Calculated properties

TM run on ThSi2-type uranium disilicide finished: average volume per atom = 17.1 Å3/atom [expt.: volume 18.14 Å³/atom (diffraction)]
DFT-PBEsol run on TaMo3 (Fm-3m) finished: average volume per atom = 15.8 Å3/atom